| compound | space group | system | experiment | theory | cell volume per atom [Å^3/atom] |
|---|---|---|---|---|---|
| L12 scandium trialuminide | Pm-3m | -3% (110) biaxial strain | - | PET-OMAD-S (machine-learned potential) | 16 |
| infinite-layer CaCuO2 | - | at 20 GPa | - | DFT-PBEsol | 10 |
| rock-salt TiC | Fm-3m | +1.6% biaxial strain in the (110) plane | unstrained TiC (Fm-3m): volume 10.13 Å³/atom (diffraction) | rVV10 | 11 |
| KO3Br | R3m | - | volume 16.95 Å³/atom (diffraction) | SevenNet-0 (machine-learned potential) | 19 |
| c-boron monoarsenide | - | -1.5% (001) biaxial strain | unstrained BAs (F-43m): volume 13.63 Å³/atom (diffraction) | DFT-r2SCAN | 13 |
| TiSi2C3 | I-4m2 | - | - | DFT-PBE | 11 |
| hcp Li | P63/mmc | +3% uniaxial strain along [0001] | unstrained Li (P63/mmc): volume 21.34 Å³/atom (78 K, diffraction) | revPBE+D3(BJ) | 18 |
| K2MgI4 | I4/mmm | - | - | DFT-PBE | 43 |
| aluminium | - | +0.5% (110) biaxial strain | unstrained Al (Fm-3m): volume 16.60 Å³/atom (diffraction) | PET-OMAD-S (machine-learned potential) | 16 |
| hexagonal tungsten monocarbide | P-6m2 | - | volume 10.38 Å³/atom (300 K, diffraction) | DFT-r2SCAN | 10 |
| platinum | - | - | volume 15.09 Å³/atom (diffraction) | DFT (LDA) | 15 |
| Pb2CdTe3 | P-3m1 | - | - | DFT (LDA) | 30 |
| rock-salt SiC | Fm-3m | - | SiC (R3m): volume 10.36 Å³/atom (diffraction) | DFT-PBE | 8 |
| K4BeP2 | R-3m | - | volume 32.36 Å³/atom (diffraction) | DFT-PBEsol | 31 |
| β-sodium azide | - | at 2.5 GPa | - | DFT (LDA) | 12 |
| ZrTiGe2 | R-3m | - | - | DFT-PBEsol | 18 |